[r²SCAN] trigonal WTaSi in P3m1, no. 156: E_f = 0.25 eV atom⁻¹
[LDA] trigonal Pb₃Se₂Te in P-3m1, no. 164: volume = 29.0 Å3/atom
[r²SCAN] tetragonal PtRuTiSi₂ in I-4m2, no. 119, lattice fixed to that of ZrRuPtSi₂: mean density of states in a window of roughly ±0.2 eV centred on E_F = 0.518 states/eV per atom, orientationally averaged unscreened plasma frequency = 4.272 eV, bare in-plane plasma frequency ω_p,ab = 3.730 eV, c-axis Drude plasma frequency = 5.189 eV, orientation-averaged ρλ product = 12.97 10⁻¹⁶ Ω m², (ρλ)_ab = 16.05 10⁻¹⁶ Ω m²
[WC] monoclinic GaIn₂Cu₃O₆ in C2/m, no. 12: E_f = -1.19 eV atom⁻¹
[PBEsol] zinc-blende ZnSe in F-43m, at 1 GPa (remark: without LO-TO splitting): maximum zone-center phonon frequency (no LO-TO splitting) = 215 cm-1 [observed: ZnSe (zinc blende, F-43m) at ambient pressure: highest zone-centre phonon 205 cm⁻¹ (powder, 300 K, Raman scattering)]
[PBEsol on HSE06 bands + SOC] rhombohedral MgGeN₂ (magnesium germanium nitride) in R3m, no. 160, (0001) biaxial strain, ε = -0.75%: mean mobility of electrons over crystal directions at room temperature = 870.4 cm²/Vs, average electron mobility in the strained plane at room temperature = 964.2 cm²/Vs, 300 K electron mobility, perpendicular to the plane of strain = 682.9 cm²/Vs
[PBEsol] trigonal GaIn₂N₃ in P-3m1, no. 164: c33 = 390.0 GPa, c44 = 102.9 GPa, Poisson's ratio ν_H in the Hill approximation = 0.284, aggregate compressional wave velocity V_P = 6.249 km/s, polycrystalline shear wave velocity = 3.431 km/s, Debye temperature Θ_D from the average sound velocity = 505.1 K
[PBEsol] cubic ZnCuP in F-43m, no. 216: lowest optical-branch frequency at the BZ center (negative for an imaginary mode) = 122.4 cm-1
[PBEsol] B2 AgY: bulk elastic modulus = 75 GPa [observed: bulk modulus 70.1 GPa (single crystal, from measured single-crystal elastic constants)]
[PBEsol] defect chalcopyrite zinc indium selenide: polycrystalline shear modulus in the Voigt-Reuss-Hill approximation = 18.92 GPa, VRH Young's modulus = 47.95 GPa, c11 = 48.98 GPa, c12 = 28.70 GPa, c13 = 25.87 GPa
[PBE+D3(BJ)] rhombohedral GaBP₂ in R3m, no. 160, (0001) biaxial strain, ε = +1%: strain along the (0001) plane normal = -0.328 %
[PBE+D3(BJ)] hexagonal GaBNAs in P-6m2, no. 187, (0001) biaxial strain, ε = -0.5%: unit-cell edge length a = 3.277 Å, lattice constant c = 6.682 Å, crystallographic density D_x = 4.529 g/cm3, avg. NN distance r_NN = 1.892 Å, shortest bond length from N to its first coordination sphere = 1.892 Å, distance from nitrogen to the furthest atom in its first coordination sphere = 1.892 Å
[HSE06@PBE] K4ZnAs2 in R-3m, +1% biaxial strain in the (0001) plane: computed smallest direct gap = 1.423 eV
[PBEsol] HfTiCN in P3m1: volume = 11.2 Å3/atom
[LDA] sudburyite (PdSb) in P63/mmc, +3% biaxial strain in the (0001) plane: mean density of states in a window of roughly ±0.2 eV centred on E_F = 0.513 states/eV per atom, mean magnitude of the group velocity on the Fermi surface = 7.488 10⁵ m/s, energy relative to the unstrained structure = 18.16 meV atom⁻¹, mean in-plane stress (negative in compression) = 4.621 GPa
[GW (G0W0@PBEsol)] tetragonal AlInP₂ in P-4m2, no. 115, (100) biaxial strain, ε = +2.4%: computed bandgap energy = 1.95 eV [observed: In0.5Al0.5P (zincblende random alloy, F-43m): smallest direct gap 2.6 eV (film, low-temperature optical absorption)]
[PBEsol] CsCl-type AgSc: crystallographic density D_x = 6.560 g/cm3, avg. NN distance r_NN = 2.929 Å, unit-cell edge length a = 3.382 Å, average distance from the Ag site to its 8 nearest neighbors = 2.929 Å [observed: a = 3.412 Å (diffraction)]
[GW (G0W0@PBEsol)] rhombohedral NaHF₂ (sodium bifluoride) in R-3m, no. 166: computed bandgap energy = 11.58 eV
[revPBE] zincblende zinc sulfide in F-43m, no. 216: directional harmonic mean hole mass ⟨1/m_h*⟩⁻¹ = 0.378 m_e [observed: hole mass 0.59 m_e (zincblende, 300 K)]
[PBE] cubic Li₄HCl₃ in Pm-3m, no. 221: polycrystalline shear wave velocity = 3.503 km/s, Debye temperature Θ_D from the average sound velocity = 461.3 K
[PBEsol] AlB2-type yttrium diboride, (10-10) biaxial strain, ε = -0.75%: lowest optical-branch frequency at the BZ center (negative for an imaginary mode) = 363.8 cm-1, λ_e-ph = 0.376, mean free path of electrons at room temperature = 10.33 nm
[PBEsol] tetragonal BeLiSb in P4/nmm, no. 129: E_f = -0.23 eV atom⁻¹
[PET-OMAD-S (machine-learned potential)] WGeSi in I4mm: polycrystalline shear modulus in the Voigt-Reuss-Hill approximation = 153.0 GPa, VRH Young's modulus = 365.6 GPa, c11 = 363.6 GPa, c12 = 118.8 GPa, c13 = 96.57 GPa, c33 = 451.6 GPa
[PET-OMAD-S (machine-learned potential)] NbV2B6 in R-3m: E_f = -0.76 eV atom⁻¹